| crystal | symmetry | system | method | result | expt. |
|---|---|---|---|---|---|
| alpha-cristobalite SiO2 | P41212 | - | DFT-PBEsol | shear modulus (VRH average) 39.76 GPa; VRH Young's modulus 61.28 GPa; C11 52.38 GPa; C12 3.07 GPa; C13 -7.09 GPa | shear modulus = 39.1 GPa (α-cristobalite, 298 K, Voigt-Reuss-Hill average), Young's modulus = 65 GPa (low cristobalite, 296 K), C11 = 59.4 GPa (Brillouin scattering), C12 = 3.8 GPa (single crystal, Brillouin scattering), C13 = -4.4 GPa (single crystal, Brillouin scattering) |
| wurtzite BP | P63mc | -1.2% biaxial strain in the (11-20) plane | DFT-PBEsol | shear modulus (VRH average) 167.9 GPa; VRH Young's modulus 386.4 GPa; E_strain 4.894 meV per atom; mean biaxial stress (tension positive) -5.712 GPa; ν (Hill average) 0.150 | unstrained BP (F-43m): shear modulus = 136 GPa, Young's modulus = 324 GPa, Poisson's ratio = 0.19 |
| rock-salt LiCl | Fm-3m | - | PET-OMAD-S (machine-learned potential) | shear modulus (VRH average) 23.36 GPa; VRH Young's modulus 57.04 GPa; C11 62.23 GPa; C12 19.94 GPa; C44 24.97 GPa; ν (Hill average) 0.221 | shear modulus = 19.26 GPa (rock salt, 295 K, Hill average of single-crystal constants, ultrasonic pulse), Young's modulus = 47.97 GPa (NaCl structure, polycrystal, 298 K, Voigt-Reuss-Hill average of single-crystal constants, from single-crystal elastic constants), C11 = 49.43 GPa (NaCl structure, single crystal, 298 K, adiabatic, ultrasonic), C12 = 23.1 GPa (single crystal, 300 K), C44 = 24.95 GPa (B1, single crystal, 298 K, adiabatic), Poisson's ratio = 0.217 (rock salt, 300 K, Hill average of measured single-crystal constants, ultrasonic pulse) |
| SrCa3Zn2N4 | Amm2 | - | DFT-PBEsol | shear modulus (VRH average) 43.58 GPa; VRH Young's modulus 111.2 GPa; largest normal-mode wavenumber at the simulation cell's Brillouin-zone center 687.3 cm^-1; formation energy referenced to the I4/mmm phases of Ca2ZnN2 and Sr2ZnN2 23.22 meV per atom; ν (Hill average) 0.276; polycrystalline P-wave velocity 5.954 km/s | - |
| ZnO | F-43m | -4.5% uniaxial strain along [111] | DFT-PBEsol | shear modulus (VRH average) 37.08 GPa; VRH Young's modulus 103.0 GPa; E_strain 12.73 meV per atom; σ (uniaxial, tension positive) -6.819 GPa; ν (Hill average) 0.389 | unstrained ZnO (P63mc): shear modulus = 45.5 GPa (single crystal, 298 K), Young's modulus = 116 GPa (ceramic, 298 K, 1.8% porosity); unstrained ZnO (zincite, P63mc): Poisson's ratio = 0.357 (polycrystal, 298 K, 99% dense, ultrasonic interferometry) |
| KNa3F4 | Pm-3m | - | DFT-PBEsol | shear modulus (VRH average) 25.26 GPa; VRH Young's modulus 63.27 GPa; largest normal-mode wavenumber at the simulation cell's Brillouin-zone center 351.7 cm^-1; ν (Hill average) 0.252; polycrystalline P-wave velocity 5.375 km/s; transverse acoustic velocity vT in polycrystalline form 3.094 km/s | - |
| CaMg2N2 | P-3m1 | -1.6% biaxial strain in the (0001) plane | DFT-PBEsol | shear modulus (VRH average) 80.26 GPa; VRH Young's modulus 196.1 GPa; C11 241.7 GPa; C12 81.90 GPa; C13 62.40 GPa | - |
| InAl2P2As | I-4m2 | - | GFN1-xTB (tight binding) | shear modulus (VRH average) 27.43 GPa; VRH Young's modulus 72.60 GPa; C11 111.7 GPa; C12 42.25 GPa; C13 57.63 GPa; C33 80.75 GPa | - |
| ZrSiSe | P4/nmm | - | PET-OMAD-S (machine-learned potential) | shear modulus (VRH average) 72.06 GPa; VRH Young's modulus 177.0 GPa; C11 201.9 GPa; C12 76.13 GPa; C13 71.71 GPa; C33 146.8 GPa | - |
| fluorite-type AuGa2 | - | - | PET-OMAD-S (machine-learned potential) | shear modulus (VRH average) 11.72 GPa; VRH Young's modulus 33.59 GPa; C11 92.97 GPa; C12 80.07 GPa; C44 17.46 GPa; ν (Hill average) 0.434 | - |
| ZrSiC2 | P3m1 | - | DFT-PBEsol | shear modulus (VRH average) 52.81 GPa; VRH Young's modulus 143.2 GPa; C11 272.4 GPa; C12 93.67 GPa; C13 132.6 GPa | - |
| MoV2 | Fd-3m | - | MACE-MPA-0 (machine-learned potential) | shear modulus (VRH average) 73.30 GPa; VRH Young's modulus 197.0 GPa; C11 289.8 GPa; C12 171.0 GPa; C44 84.36 GPa; ν (Hill average) 0.344 | - |